DFT results

crystal & symmetry & system & experiment & functional & remark & result \\
\hline
AlAs & - & - & bulk modulus = 74 GPa (X-ray diffraction in a diamond anvil cell) & PBE+D3(BJ) & - & compression modulus 72 GPa \\
Bi$_{2}$In$_{2}$Ni$_{3}$ & C2/m, no. 12 & (110) surface, slab thickness = 7.9 Å & - & DFT-PBE & - & mean density of states in a window of roughly ±0.2 eV centred on E$_{F}$ 0.601 states/eV per atom \\
Sb$_{2}$SeTe$_{2}$ & R3m, no. 160 & two-dimensional crystal, layer count 3 & - & PBE+D3(BJ) & doubtful & E$_{vac}$ − E$_{CBM}$ 5.1 eV \\
ZnSiN$_{2}$ & P3m1, no. 156 & - & - & DFT-PBE & doubtful & mean clamped-ion dielectric constant 6.220 \\
In$_{3}$P$_{2}$As & P3m1, no. 156 & (11-20) surface, slab thickness = 6.3 Å & - & DFT (LDA) & - & E$_{vac}$ − E$_{CBM}$ 4.9 eV \\
K3B2Ta3O12 & P-62m & - & volume = 13.02 Å³/atom (diffraction) & DFT-PBEsol & - & cell volume per atom 13 Å^3/atom \\
TaTiSi$_{4}$ & P2$_{1}$/m, no. 11 & - & - & PET-MAD-S 1.6 (machine-learned potential) & - & cell volume per atom 14 Å^3/atom \\
SnSi5C6 & Cm & Al substituting for Sn, 1 in 4 & - & PBE+D3(BJ) & doubtful: it includes the strain energy of another functional's geometry & substitutional energy -0.8 eV \\